Task: estimate the r2SCAN+rVV10 result for Cs₄Bi₂CuCl₁₂ (space group C2/m).
Answer: theoretical energy band gap 0.67 eV

Task: estimate the r2SCAN+rVV10 result for Rb₄InI₅ (space group I4).
Answer: conduction-band effective mass 0.51 m_e

Task: estimate the DFT (r2SCAN) result for Ba₈CaMg₂ (space group Immm).
Answer: per-atom electron population of the occupied Ba(5p) states 6.0 and occupied Ba 5p band centre relative to EF -14.65 eV

Task: estimate the r2SCAN+rVV10 result for C₁₀H₂Cl₄F₃NO₂ (space group P1̄).
Answer: per-atom electron population of the occupied N(2p) states 3.5, barycentre of the filled part of the N 2p band referenced to the valence band edge Ev -5.63 eV, per-atom electron population of the occupied Cl(3p) states 5.0, barycentre of the filled part of the Cl 3p band referenced to the valence band edge Ev -2.85 eV, per-atom electron population of the occupied F(2p) states 5.3 and barycentre of the filled part of the F 2p band referenced to the valence band edge Ev -5.59 eV

Task: estimate the r2SCAN+rVV10 result for Mg₂Ga₂Se₂S₃ (space group P3̄m1).
Answer: energy offset between the first and second valence bands 0.00 eV

Q: What does r2SCAN+rVV10 give for K₂CuCrSe₄ (space group Fddd)?
A: The Fermi-level DOS projected onto Cu 3d orbitals (per eV per Cu atom) is 0.23, the Fermi-level DOS projected onto Cr 3d orbitals (per eV per Cr atom) is 1.22 and the Fermi-level DOS projected onto Se 4p orbitals (per eV per Se atom) is 0.41.

Task: estimate the r2SCAN+U+rVV10 shifted to the HSE06 gap result for Fe₃(O₂)₄(PO₄)₂ (space group P1̄).
Answer: theoretical onset energy in excess of the band gap Eg 0.42 eV, direct absorption onset at α = 10 μm⁻¹ 3.67 eV, linear absorption coefficient (direct transitions, 589 nm) 0.00 per μm and ideal PCE at 0.5 μm absorber thickness (direct transitions only) 5.7 %

Q: What does DFT (r2SCAN) give for YVPd6 (space group P4/mmm)?
A: The plasma frequency is 3.23 eV, the Fermi-surface rms average of vF is 4.00 ×10⁵ m/s, the resistivity–mean free path product (ρλ) is 20.5 ×10⁻¹⁶ Ω m², the lowest plasma frequency ωp is 2.55 eV, the maximum plasma frequency is 3.52 eV and the product of resistivity and electron mean free path along the most favourable axis is 16.6 ×10⁻¹⁶ Ω m².

Q: What does r2SCAN+rVV10 give for CaMn₈S₁₆ (space group P3̄m1)?
A: The d ln M/d ln V is 0.29 and the bulk modulus is 39.9 GPa.

Task: estimate the DFT (r2SCAN) result for HfPd6Au2 (space group C2/m).
Answer: L* (CIELAB colour) 81, redness (a*) 0.00, CIE 1976 b* coordinate 5 and chroma (C*ab) 5

Q: What does DFT (r2SCAN) give for CuTeF₆ (space group C2/c)?
A: The conduction-band effective mass is 7.00 m_e.

Task: estimate the DFT (r2SCAN) result for Ni₄Al₁₁ (space group P1̄).
Answer: ε2^inter(0.5 eV) 106, ε2^inter(0.75 eV) 80, ε2^inter(1 eV) 63, ε2^inter(1.25 eV) 45, ε2^inter(1.5 eV) 40 and ε2^inter(2 eV) 28

Q: What does r2SCAN+U give for MgNiTi(PO₄)₃ (space group R3c)?
A: The worst-axis ρ0λ is 122 ×10⁻¹⁶ Ω m² and the spin polarization of the current is 100 %.

Task: estimate the r2SCAN+U result for MnP₂O₈ (space group C2/c).
Answer: VB1–VB2 splitting in the spin channel of the VBM 0.00 eV

Task: estimate the DFT (r2SCAN) result for LaMg₂Zn (space group Cmcm).
Answer: density of states at the Fermi level 0.69 per eV per atom

Task: estimate the DFT (r2SCAN) result for ZrNiPdGa (space group F4̄3m).
Answer: unscreened free-carrier plasma energy ħω_p 4.27 eV, first (lowest) plasmon energy 14.51 eV, total solar absorptance of an opaque surface 47 %, light transmittance τv of a 10 nm layer 29 % and avg. Im ε_inter for λ from 800 to 2500 nm 30

Q: What does DFT (r2SCAN) give for CaScPt (space group Pnma)?
A: The ε2^inter(0.5 eV) is 51, the ε2^inter(0.75 eV) is 33, the ε2^inter(1 eV) is 23, the ε2^inter(1.25 eV) is 23, the ε2^inter(1.5 eV) is 23 and the ε2^inter(2 eV) is 12.

Task: estimate the DFT (r2SCAN) result for Nd2Cu2Cd (space group P4/mbm).
Answer: shear modulus G 17.7 GPa, Young modulus 48.7 GPa, Poisson's coefficient ν 0.38, calculated density 7.71 g cm⁻³, bulk modulus 65.6 GPa and AU 0.82

Q: What does hybrid DFT (HSE06) give for Gd₂AlSiI₂ (space group P3m1)?
A: The theoretical energy band gap is 0.00 eV.

Task: estimate the DFT (r2SCAN) result for MgRh₂B₂ (space group Fddd).
Answer: electric field gradient (EFG) Vzz at boron nuclei 1.57 ×10²¹ V/m², EFG asymmetry parameter η at the B site 0.88, absolute value of eQV_zz/h at the boron nucleus 1.54 MHz and highest zero-field quadrupole resonance frequency of the B nuclei 0.864 MHz

Task: estimate the DFT (r2SCAN) result for Sr₄In₅Ge₂ (space group P2/m) (remark: metallic, and in good metals electrons carry most of the heat).
Answer: B/G 1.76, longitudinal speed of sound 3.54 km/s, shear-wave speed cs 2.01 km/s, average sound velocity 2.24 km/s, Debye temperature θD 213 K and minimum lattice contribution to the thermal conductivity 0.43 W/(m·K)

Task: estimate the DFT (r2SCAN) result for MnPd₅Al (space group P4/mmm).
Answer: average volume of manganese atoms by Bader partitioning 11.2 Å³, average volume of palladium atoms by Bader partitioning 18.3 Å³ and average volume of aluminum atoms by Bader partitioning 5.4 Å³

Q: What does r2SCAN+rVV10 give for Cs₂PaNpSe₄ (space group P2/m)?
A: The plasma frequency is 0.93 eV, the Fermi-surface rms average of vF is 1.84 ×10⁵ m/s, the resistivity–mean free path product (ρλ) is 110 ×10⁻¹⁶ Ω m², the lowest plasma frequency ωp is 0.18 eV, the maximum plasma frequency is 1.31 eV and the product of resistivity and electron mean free path along the most favourable axis is 61.8 ×10⁻¹⁶ Ω m².

As measured, La2(C4O4)(SO4)2·4H2O (P21/c) has a volume of 10.85 Å³/atom (diffraction).
Q: What does r2SCAN+rVV10 give for La₂(C₄O₄)(SO₄)₂·4H₂O (space group P2₁/c)?
A: The volume per atom is 10.6 Å³ per atom.